Computed values

| Formula | Symmetry | Theory | Result | observed |
|---|---|---|---|---|
| BaO11V6 | P63/mmc | vdW-DF2 | spin magnetic moment of V 1.36 μ_B | - |
| δ-NV | - | optB86b-vdW | spin magnetic moment of V 0.00 μ_B | - |
| A15 V3Si | Pm-3n | HSEsol | spin magnetic moment of V 0.20 μ_B | - |
| A15 SnV3 | Pm-3n | PBE+D3 | spin magnetic moment of V 0.00 μ_B | - |
| Ge3V5 | I4/mcm | HSE06 | spin magnetic moment of V 1.90 μ_B | - |
| Au2V | Cmcm | SCAN | spin magnetic moment of V 2.08 μ_B | - |
| Co3V | P63/mmc | PBE0 | spin magnetic moment of V 2.41 μ_B; spin magnetic moment of Co 1.99 μ_B | - |
| O3-LiO2V | - | optB86b-vdW | spin magnetic moment of V 1.17 μ_B | - |
| AlV4S8 | F-43m | revPBE+D3 | spin magnetic moment of V 0.58 μ_B | - |
| CdI2-type Cl2V | P-3m1 | PBE+U | spin magnetic moment of V 2.50 μ_B | - |
| rock-salt OV | Fm-3m | PBEsol | spin magnetic moment of V 1.52 μ_B | - |
| KO10V4 | Cmcm | PBE0 | spin magnetic moment of V 0.32 μ_B | - |
| Rh2SnV | I4/mmm | BLYP | spin magnetic moment of V 1.36 μ_B | - |
| NaO6Si2V | C2/c | revPBE+D3 | spin magnetic moment of V 1.45 μ_B | - |
| NaO4V2 | C2/c | revPBE+D3 | spin magnetic moment of V 0.98 μ_B | - |
| calcite-type VBO3 | R-3c | optB86b-vdW | spin magnetic moment of V 1.58 μ_B | - |
| full-Heusler GeRu2V | - | rev-vdW-DF2 | spin magnetic moment of V 0.95 μ_B | - |
| bcc V | - | r²SCAN+D4 | spin magnetic moment of V 0.00 μ_B | - |
| Magnéli phase O9V5 | - | PBE+D3 | spin magnetic moment of V 1.21 μ_B | - |
| MoPt2-type VPt2 | Immm | B3LYP | spin magnetic moment of V 1.74 μ_B | - |
| D022 Al3V | I4/mmm | r²SCAN+D4 | spin magnetic moment of V 0.00 μ_B | - |
| lacunar spinel GaS8V4 | F-43m | RPBE | spin magnetic moment of V 1.10 μ_B | GaS8V4 (R3m): ordered moment 0.3 μB (for V, the larger of two sites' moments, at 1.5 K, by neutron diffraction, on a powder) |
| C15 V2Zr | Fd-3m | r²SCAN | spin magnetic moment of V 1.19 μ_B | - |
| I5LaO16V | P21/c | B3LYP | spin magnetic moment of V 0.70 μ_B | - |